Computed values

PBE predicts that Cr2S15 in R3, no. 146 has a largest atom-resolved magnetic moment of 2.42 μB, a J_s of 0.00 T and a lowest energy among non-FM spin configurations, referenced to FM of -41 meV per magnetic atom.
PBEsol+DMFT at 600 K with a fixed double counting, paramagnetic gives FeNbMo2Se8 in Pmm2 an E_g (DMFT, paramagnetic) of 0.0 eV, an effective mass enhancement from dynamical mean-field theory of 1.5, a DMFT-calculated electronic heat capacity coefficient per f.u. of 8.6 mJ/(mol K²), a largest single-axis instantaneous local moment from dynamical mean-field theory of 1.82 μB and a maximum single-axis long-lived local moment of the paramagnetic phase from DMFT of 0.5 μB.
r2SCAN predicts that Ba8Rh7 in Pm-3m, no. 221 has a calculated density of 7.14 g cm⁻³, an E_coh of 3.60 eV/atom and a D(E_F) of 0.704 per eV per atom.
r²SCAN+rVV10 predicts that Na4CrSe2Br3 in R-3m, no. 166 (remark: the magnetic order is undecided) has a magnetic moment of 0.30 μ_B/atom.
PBE gives ordered Mg0.5Cd0.5Te in I-42d, no. 122 a formation energy of -0.67 eV/atom.
r2SCAN predicts that K3Mn4Co4As7 in P4/mmm, no. 123 has a largest atom-resolved magnetic moment of 3.83 μB, a J_s of 0.05 T, a Fermi-level spin polarization magnitude of 17 % and a lowest energy among non-FM spin configurations, referenced to FM of -277.1 meV per magnetic atom.
r²SCANh predicts that HgWO4 in P-421m has a mean atomic volume of 13.3 Å^3/atom. In the lab, HgWO4 (C2/c) shows a volume of 13.47 Å³/atom (295 K, diffraction).
r2SCAN gives Ca2PdGe2 in Immm, no. 71 a formation energy of -0.75 eV/atom.
r2SCAN predicts that LiCuF4 in P2_1/c, no. 14 has a formation energy of -2.13 eV/atom.
diffusion Monte Carlo on cohesion (with LDA's fixed nodes) gives C3N3Cl3 in C2/c, no. 15 a cohesive energy E_coh from diffusion quantum Monte Carlo of 4.45 eV/atom.
r²SCAN+rVV10 gives LiMnScS3 in P6_322, no. 182 a mean atomic volume of 17.4 Å^3/atom.
r2SCAN gives Cs2Ba4Si2O8(O2) in I4/m, no. 87 a calculated density of 5.30 g cm⁻³, a decomposition energy (negative if stable) of 109 meV/atom and an E_coh of 5.31 eV/atom.
r2SCAN predicts that CeHgAsN in P4/nmm, no. 129 has a mean atomic volume of 19.7 Å^3/atom.
HSE06 gives RbPoF5 in Ima2, no. 46 a computed direct band gap of 6.65 eV.
PBE gives Li2MnF4 in Fd-3m a calculated density of 3.06 g cm⁻³, a decomposition energy (negative if stable) of 32 meV/atom and an E_coh of 4.33 eV/atom.
r2SCAN predicts that Sr2NiRhO6 in P21/c has a computed E_gap of 0.35 eV.
HSE06 predicts that Eu2AlTaO6 in Fm-3m has a computed direct band gap of 2.12 eV and a calculated density of 8.56 g cm⁻³.
r²SCAN+rVV10 gives Cs2HgSiO4 in I-4, no. 82 a calculated density of 6.28 g cm⁻³, a decomposition energy (negative if stable) of 39 meV/atom and an E_coh of 4.30 eV/atom.
PBEsol+DMFT at 600 K with a fixed double counting predicts that KCo4O8 in R3m (double counting: fixed, kelvin: 600) has a relative DMFT spectral weight of the magnetic ions at the poorer gap edge (taken as 0 for no gap or a gap set by a wide band) of 0.0 %.
r²SCANh predicts that NaLiO in I4/mmm, no. 139 has a mean atomic volume of 14.8 Å^3/atom.
HSE06 gives pyrite-type MnSe2 in Pa-3 a computed direct band gap of 1.76 eV.
r2SCAN gives CsAgCuF6 in C2/c a magnetic moment of 0.00 μ_B/atom.
r2SCAN gives Co7Ga in Fm-3m, no. 225 a calculated density of 8.96 g cm⁻³, a decomposition energy (negative if stable) of 50 meV/atom, an E_coh of 4.49 eV/atom and a D(E_F) of 0.78 per eV per atom.
r2SCAN gives Ni7Be6P2 in R-3m, no. 166 a formation energy of -0.38 eV/atom.